First-principles data

Crystal & Space group & Method & Cell volume per atom [Å3/atom] & experimental value \\
\hline
YOCl & Pmmn, #59 & r2SCAN+D4 & 21.9 & YOCl (P4/nmm): volume 16.75 Å³/atom (diffraction) \\
Th2CN & R-3m, #166 & DFT-PBE & 18.4 & - \\
La3Cu4Sn4 & Immm & DFT-r2SCAN & 22.9 & - \\
YbRaSbH & P4/nmm, #129 & r2SCAN+rVV10 & 27.7 & - \\
TiZr3CsN5 & R3m, #160 & r2SCAN+rVV10 & 13.5 & - \\
BaCrO4 & I-42m & r2SCAN+rVV10 & 17.1 & BaCrO4 (Pnma): volume 15.38 Å³/atom (diffraction) \\
magnesiotaaffeite-2N'2S (Al8BeMg3O16) & - & DFT-r2SCAN & 9.1 & volume 9.17 Å³/atom (diffraction) \\
Pd5Ca & Cmmm, #65 & DFT-r2SCAN & 16.3 & Pd5Ca (P6/mmm): volume 16.15 Å³/atom (diffraction) \\
GaRbH2 & Pnma, #62 & DFT-r2SCAN & 20.0 & volume 19.94 Å³/atom (298 K, diffraction) \\
Pd8P & I4/mmm, #139 & DFT-r2SCAN & 14.6 & - \\
Ga2Ti6C5 & P-3m1, #164 & DFT-r2SCAN & 12.0 & - \\
PBr5 & Pbcm & HSE06+D3 & 32.2 & volume 32.83 Å³/atom (diffraction) \\
In7Pt3 & Im-3m, #229 & DFT-PBE & 22.2 & volume 20.95 Å³/atom (293 K, diffraction) \\
LaNi4In & Cmmm & DFT-r2SCAN & 15.8 & - \\
BeLi2Cl4 & Fd-3m, #227 & DFT-r2SCAN & 17.6 & - \\
InSm6Tl7Se14 & R-3, #148 & r2SCAN+rVV10 & 29.4 & - \\